Calculated properties

Q: What does vdW-DF3-opt2 give for MoSi2-type Ti2Pd [I4/mmm] (-1.5% biaxial strain in the (110) plane)?
A: The near-Fermi-level density of states (DOS, window half-width ≈ 0.2 eV) is 0.614 states/eV per atom, the average Fermi velocity is 4.198 10⁵ m/s, the strain energy per atom is 5.372 meV atom⁻¹ and the average in-plane normal stress (+ tensile, − compressive) is -3.806 GPa.

Q: What does r2SCAN+rVV10 give for HfNbS4 [P-6m2] (remark: doubtful: it includes the strain energy of another functional's geometry)?
A: The ΔE_f is -1.42 eV per atom.

Task: estimate the GAM result for BaRaSe2 [Pmmn] (superlattice, 2/2 stacking).
Answer: static k value 15.3

Task: estimate the DFT (PBEsol) result for In4NP3 [P3m1].
Answer: V/N 22.8 A^3/atom

Q: What does DFT (PBEsol) give for IrMnNbRu [F-43m] (+0.5% biaxial strain parallel to (111))?
A: The near-Fermi-level density of states (DOS, window half-width ≈ 0.2 eV) is 0.395 states/eV per atom, the average Fermi velocity is 4.135 10⁵ m/s, the spin polarization ratio near the Fermi energy is 29.84 %, the largest single-site spin moment (m_max) is 3.699 μ_B, the strain energy per atom is 1.033 meV atom⁻¹ and the average in-plane normal stress (+ tensile, − compressive) is 2.275 GPa.

Q: What does PBEsol+DMFT give for Pd (-1.5% biaxial strain parallel to (111))?
A: The largest long-lived d-shell local moment in the paramagnetic state is 0.136 μ_B, the maximum equal-time d-shell moment is 0.741 μ_B and the QP mass enhancement is 1.294.

Q: What does DFT (PBEsol) give for CrAu5 [P4/mmm] (remark: not the ground state)?
A: The incompressibility is 159 GPa.

Task: estimate the DFT (r2SCAN) result for Cu2I4Zn [I-42m].
Answer: softest optical mode frequency at q = 0 (negative if unstable) 50.87 cm-1

Task: estimate the hybrid DFT (HSE06) result for AuPtRhY [Pmmm].
Answer: incompressibility 160 GPa

Task: estimate the DFT (r2SCAN) result for BrHINa [Pm].
Answer: effective mass of electrons 0.34 m₀

Q: What does hybrid DFT (HSE06) give for B2CoLaRu [I-4m2]?
A: The V/N is 14.5 A^3/atom.

Q: What does MS-B86bl give for O4PtZr [I4_1md]?
A: The effective mass of electrons is 1.19 m₀.

Task: estimate the r2SCAN+D3(BJ)-ATM result for BaO3Ti [R-3] (remark: without LO-TO splitting).
Answer: highest optical phonon frequency at Γ 697 cm-1
Experiment gives BaO3Ti (P4mm) a highest zone-centre phonon of 515 cm⁻¹ (single crystal, Raman).

Q: What does DFT (r2SCAN) give for CaLaPt4 [F-43m]?
A: The electron-phonon coupling strength λ is 0.539 and the electron MFP at 300 K is 4.049 nm.

Task: estimate the PET-OMAD-S (machine-learned potential) result for BiCdP [I2_12_12_1].
Answer: V/N 26.3 A^3/atom

Q: What does DFT (r2SCAN) give for MnNi5 [Cmmm]?
A: The ΔE_f is -0.13 eV per atom.